First-principles data

When rhombohedral elemental antimony in R$\bar{3}$m, #166 (+1.2% strain applied along the [0001] axis) is calculated with SCAN, the atomic volume is 30.3 Å3/atom. Experiment gives unstrained Sb (R-3m) a volume of 29.96 Å³/atom (4 K, diffraction).
We ran PET-OMAD-S (machine-learned potential) on rhombohedral Li$_4$PdCdPb$_2$ in R3m, #160 and found that its atomic volume is 18.2 Å3/atom.
When Ba2ZrTiO6 in P4/mmm (+1% biaxial strain in the (001) plane) is calculated with PBE, the atomic volume is 14.3 Å3/atom.
We ran PBEsol on tetragonal CoAgAl$_2$ in P4/mmm, #123 (ferromagnetic (110) sheets with alternating magnetization) and found that its atomic volume is 13.6 Å3/atom.
When Ge2Si in I-4m2 (-1% biaxial strain in the (001) plane) is calculated with Tersoff (force field), the atomic volume is 21.4 Å3/atom.
We ran PBE on monoclinic Fe$_3$Co$_2$ in C2/m, #12 (under biaxial strain of -1% in the (010) plane) and found that its atomic volume is 11.4 Å3/atom.
We ran PBE+U on KCoMo2O8 in C2/m and found that its atomic volume is 17.2 Å3/atom.
We ran PBEsol on orthorhombic ordered Ta$_{0.5}$Nb$_{0.5}$N in Fdd2, #43 and found that its atomic volume is 10.6 Å3/atom.